orthorhombic CeRu₂OsB₂ (cerium ruthenium osmium boride) (Cmmm); r2SCAN+rVV10; formation enthalpy -0.49 eV atom⁻¹
Ca2YNi2 (R-3); r2SCAN meta-GGA; formation enthalpy -0.13 eV atom⁻¹
tetragonal MgGaAlO₄ (magnesium gallium aluminum oxide) (P4₁22); r2SCAN meta-GGA; formation enthalpy -2.84 eV atom⁻¹
Y3InO6 (Pcca), no spin; r2SCAN meta-GGA; formation enthalpy -3.33 eV atom⁻¹
tetragonal Nd₂Re₃Si₅ (neodymium rhenium silicide) (P4/mnc); r2SCAN meta-GGA; formation enthalpy -0.59 eV atom⁻¹
orthorhombic RbCdZrF₇ (rubidium cadmium zirconium fluoride) (Cmcm); r2SCAN meta-GGA; formation enthalpy -3.44 eV atom⁻¹
tetragonal H4 N2 Sr1 (I4₁/amd); r2SCAN meta-GGA; formation enthalpy -0.64 eV atom⁻¹ [expt.: formation enthalpy = -83.2 kcal/mol (298 K)]
monoclinic ScNbRh₂As₂ (scandium niobium rhodium arsenide) (P2₁/m); DFT (PBEsol); formation enthalpy -0.94 eV atom⁻¹
monoclinic NaLaTi₂O₆ (sodium lanthanum titanium oxide) (P2₁/m); r2SCAN meta-GGA; formation enthalpy -3.29 eV atom⁻¹
cubic Ba₂AlNbO₆ (barium aluminum niobium oxide) (Fm3̄m); r2SCAN meta-GGA; formation enthalpy -3.23 eV atom⁻¹
cubic Rh-Pb compound RhPb (Pm3̄m); r2SCAN+rVV10; formation enthalpy 0.07 eV atom⁻¹ [expt.: RhPb (P6/mmm): formation enthalpy = -33 kJ/mol (high-temperature direct synthesis calorimetry)]
Li2BeO2 (I-42d); r2SCAN meta-GGA; formation enthalpy -2.31 eV atom⁻¹
monoclinic Zn₂ZrTiN₄ (zinc zirconium titanium nitride) (Pm); HSE06+D3; formation enthalpy -1.02 eV atom⁻¹
α-Hg₂MoO₄; r2SCAN+rVV10; formation enthalpy -1.40 eV atom⁻¹
rhombohedral Nb-Rh compound NbRh₄ (R3̄m); DFT (PBE); formation enthalpy -0.07 eV atom⁻¹
tetragonal SrThSc₂Si₂ (strontium thorium scandium silicide) (I4mm); DFT (PBEsol); formation enthalpy -0.47 eV atom⁻¹
trigonal Li1 N1 O1 Ti1 (P3̄m1); r2SCAN+rVV10; formation enthalpy -2.00 eV atom⁻¹
hexagonal MnRuAs (manganese ruthenium arsenide) (P6̄2m); r2SCAN meta-GGA; formation enthalpy -0.39 eV atom⁻¹
rhombohedral In3 Se2 Te2 (R3̄m); r2SCAN+rVV10; formation enthalpy -0.51 eV atom⁻¹
hexagonal As2 O3 (P6/mmm); vdW-DF3-opt2; formation enthalpy -1.12 eV atom⁻¹ [expt.: As4O6 (monoclinic, P21/c): formation enthalpy = -312.8 kcal/mol (298 K)]
LaNiGeSi (Cmcm); DFT-LDA; formation enthalpy -0.89 eV atom⁻¹
Rb2LiVO4 (Cmc21); r2SCAN meta-GGA; formation enthalpy -2.44 eV atom⁻¹
monoclinic LaNb₂N₄ (lanthanum niobium nitride) (C2/m); r2SCAN meta-GGA; formation enthalpy -1.27 eV atom⁻¹
monoclinic KNaTiO₃ (potassium sodium titanium oxide) (C2/c); r2SCAN meta-GGA; formation enthalpy -2.68 eV atom⁻¹
tetragonal BeGa₂Te₄ (beryllium gallium telluride) (I4̄); r2SCAN+rVV10; formation enthalpy -0.41 eV atom⁻¹
trigonal ordered K₀.₅Li₁.₅O (P31m); r2SCAN+rVV10; formation enthalpy -1.76 eV atom⁻¹
tetragonal LiTl₂InCl₆ (lithium thallium indium chloride) (I4/m); r2SCAN+rVV10; formation enthalpy -1.52 eV atom⁻¹
KNO2 (Imm2); r2SCAN meta-GGA; formation enthalpy -0.98 eV atom⁻¹ [expt.: KNO2 (phase not stated): formation enthalpy = -370.2 kJ/mol (298 K)]
tetragonal Hf-Cu-Cd compound Hf₂CuCd (P4/nmm); r2SCAN meta-GGA; formation enthalpy -0.14 eV atom⁻¹
tetragonal Cu₂SnCl₄ (copper tin chloride) (I422); r2SCAN+rVV10; formation enthalpy -0.80 eV atom⁻¹
ZnAl2Te4 (I-4); HSE06+D3; formation enthalpy -0.53 eV atom⁻¹
Ag3SBr (R-3c); r2SCAN meta-GGA; formation enthalpy -0.22 eV atom⁻¹